Simulation summary

* tungsten phosphide (P63mc): PET-MAD-S 1.6 (machine-learned potential) V/N 16.2 Å3/atom [experimental value: WP (Pnma): volume = 14.39 Å³/atom (diffraction)]
* Hf2LaNaO6 (Fm-3m): PET-OMat-S (machine-learned potential) V/N 13.8 Å3/atom
* spinel silicon nitride: DFT (r2SCAN) V/N 8.2 Å3/atom [experimental value: Si3N4 (P63/m): volume = 10.39 Å³/atom (200 K, diffraction)]
* In3Ni2 (C2/m), at a pressure of 0.5 GPa: vdW-DF-C09 V/N 17.6 Å3/atom [experimental value: In3Ni2 (P-3m1) at ambient pressure: volume = 17.65 Å³/atom (diffraction)]
* Hg3Se2 (P-421m): PET-MAD-S 1.6 (machine-learned potential) V/N 29.5 Å3/atom
* Sb4Se3Te3 (C2/m), at 3 GPa: DFT (LDA) V/N 27.3 Å3/atom
* NbRuSr2O6 (P4/mmm), at a pressure of 1.5 GPa: DFT (PBEsol) V/N 12.3 Å3/atom
* GeSiO4 (P21), at 6 GPa: DFT (PBEsol) V/N 11.9 Å3/atom
* Sc2LuLaO6 (P-3m1): DFT (PBE) V/N 14.4 Å3/atom
* Ti2PbSiO6 (P4mm): DFT (r2SCAN) V/N 13.5 Å3/atom
* BeZnSi2P4 (I-4), at 4 GPa: PET-MAD-S 1.6 (machine-learned potential) V/N 17.1 Å3/atom
* ordered Cs0.25K0.75Cl (R-3m), under uniaxial strain of -2.4% in the [11-20] direction: DFT (PBE) V/N 34.8 Å3/atom